Computed values

Within DFT (PBEsol), C1 Ge4 Si1 (Cm, No. 8) is found to have a mean atomic volume of 18.2 Å3/atom.
Within r2SCAN meta-GGA, MgZn2Te3 (P-4m2) is found to have a mean atomic volume of 30.2 Å3/atom.
Fe4ZrSi3 (P4/mmm) was studied in DFT (PBEsol), where its mean atomic volume equals 11.4 Å3/atom.
Cs2 I6 Lu1 Na1 (Fm-3m, No. 225) was studied in DFT (PBEsol), where its mean atomic volume equals 43.3 Å3/atom.
Within SCAN+rVV10, Ce1 Fe1 Ge3 (I4mm, No. 107) (at 2.5 GPa) is found to have a mean atomic volume of 17.1 Å3/atom.
Within r2SCAN meta-GGA, SrPd2As2 (I4/mmm) is found to have a mean atomic volume of 19.9 Å3/atom.
Experiment gives LaNi2 (Fd-3m) a volume of 16.29 Å³/atom (diffraction). Within DFT (PBEsol), C15 LaNi₂ (Fd-3m, No. 227) is found to have a mean atomic volume of 15.8 Å3/atom.
Within r2SCAN meta-GGA, YLu2Cd3 (P-3m1) is found to have a mean atomic volume of 24.9 Å3/atom.
Within MACE-MPA-0 (machine-learned potential), Co3 Mo2 Ni1 (P-6m2, No. 187) is found to have a mean atomic volume of 12.5 Å3/atom.
In1 Lu1 O7 Si2 (C2, No. 5) was studied in r2SCAN meta-GGA, where its mean atomic volume equals 12.3 Å3/atom.
K1 O2 Rb1 Zn1 (I4mm, No. 107) was studied in DFT-LDA, where its mean atomic volume equals 20.2 Å3/atom.
Within PET-OMat-S+D3(BJ) (machine-learned potential), Sn3PtS6Se2 (P3m1) (-2.4% uniaxial strain along [11-20]) is found to have a mean atomic volume of 21.9 Å3/atom.
K3 Rb1 S2 (P-4m2, No. 115) was studied in HSE06 hybrid DFT, where its mean atomic volume equals 35.5 Å3/atom.
In experiments on Ag1 Cu1 S1 (Cmcm), the volume is 18.00 Å³/atom (diffraction). Ag1 Cu1 S1 (Cmcm, No. 63) was studied in N12, where its mean atomic volume equals 17.9 Å3/atom.
Within SCAN+rVV10, S3 Se2 Te3 Zr4 (P3m1, No. 156) is found to have a mean atomic volume of 26.5 Å3/atom.
Within PBEsol+D3(BJ), InAl3PSb3 (R3m) is found to have a mean atomic volume of 27.4 Å3/atom.
AuAgCl6 (P312) was studied in r2SCAN meta-GGA, where its mean atomic volume equals 23.7 Å3/atom.
Cu1 Ga1 In1 K1 Te4 (I-4, No. 82) was studied in DFT (PBEsol), where its mean atomic volume equals 32.0 Å3/atom.
Within r2SCAN meta-GGA, As1 B2 P1 (P-4m2, No. 115) (at 12 GPa) is found to have a mean atomic volume of 11.8 Å3/atom.
Cu1 Ru1 Zn1 Zr1 (Pmmm, No. 47) was studied in HISS, where its mean atomic volume equals 15.0 Å3/atom.
Within optB88-vdW, Lu1 P2 Ti2 Zr1 (I4mm, No. 107) is found to have a mean atomic volume of 17.1 Å3/atom.
In experiments on Nb2 O6 Sr1 (P21/c), the volume is 13.18 Å³/atom (diffraction). Within vdW-DF-C09, Nb2 O6 Sr1 (C2/m, No. 12) is found to have a mean atomic volume of 14.5 Å3/atom.
Within PET-OMAD-S (machine-learned potential), P1 Pt1 Sc1 (P-6m2, No. 187) is found to have a mean atomic volume of 16.4 Å3/atom.
Within r2SCAN meta-GGA, As1 Ca2 Mg2 P2 Sb1 Sr2 (Cm, No. 8) is found to have a mean atomic volume of 26.8 Å3/atom.
BaMgOPo (P63mc) was studied in PBEsol+U, where its mean atomic volume equals 27.7 Å3/atom.
Ag2 Fr1 Rb1 Te2 (C2/m, No. 12) was studied in r2SCAN+rVV10, where its mean atomic volume equals 35.6 Å3/atom.
Ag2 In1 Ta1 (F-43m, No. 216) was studied in PET-OMAD-S (machine-learned potential), where its mean atomic volume equals 17.9 Å3/atom.
Within DFT (PBEsol), Ag1 S2 Y1 (P-3m1, No. 164) is found to have a mean atomic volume of 20.5 Å3/atom.
GeSiC (P3m1) (at 6 GPa) was studied in HSE06 hybrid DFT, where its mean atomic volume equals 13.5 Å3/atom.
Hg3 Se2 Te3 Zn2 (Imm2, No. 44) was studied in HSE06 hybrid DFT, where its mean atomic volume equals 30.1 Å3/atom.
La1 O8 Sc1 Ta2 (C2, No. 5) (-3% biaxial strain in the (100) plane) was studied in DFT (PBEsol), where its mean atomic volume equals 11.8 Å3/atom.
Within r2SCAN meta-GGA, C3 Mo1 Nb1 Ti1 (C2, No. 5) is found to have a mean atomic volume of 10.5 Å3/atom.